Calculations on Ga4PAs2Sb (I-42m, No. 121) with GGA-PBEsol (remark: without LO-TO splitting) yield a highest Γ-point phonon frequency of 347 cm⁻¹. Calculations on RuSi2 (ruthenium silicide) (Fm-3m, No. 225) (in the CoSi2 lattice) with GGA-PBE (remark: without LO-TO splitting) yield a highest Γ-point phonon frequency of 386 cm⁻¹. Calculations on a 2D sheet of ZnSiS3 with MACE-MPA-0 (machine-learned potential) (remark: without LO-TO splitting) yield a highest Γ-point phonon frequency of 439 cm⁻¹. With PBE+D3, we obtain for perovskite potassium magnesium hydride ((001) in-plane biaxial strain of +0.75%) (remark: without LO-TO splitting) a highest Γ-point phonon frequency of 1193 cm⁻¹. Calculations on In2GaAlSb4 (indium gallium aluminum antimonide) (Pmm2, No. 25) with PET-MAD-S 1.6 (machine-learned potential) (remark: without LO-TO splitting) yield a highest Γ-point phonon frequency of 301 cm⁻¹. With WC, we obtain for TiN (Fm-3m) (on the lattice of InN) (remark: without LO-TO splitting) a highest Γ-point phonon frequency of 154 cm⁻¹. Calculations on Ni2CN (P4/mmm, No. 123) with r²SCAN (remark: without LO-TO splitting) yield a highest Γ-point phonon frequency of 319 cm⁻¹. Calculations on rutile-type silicon dioxide (-3.6% uniaxial deformation along [110]) with GGA-PBEsol (remark: without LO-TO splitting) yield a highest Γ-point phonon frequency of 981 cm⁻¹. As measured, unstrained SiO2 (rutile (stishovite), P42/mnm) has a highest zone-centre phonon of 967 cm⁻¹ (Raman scattering).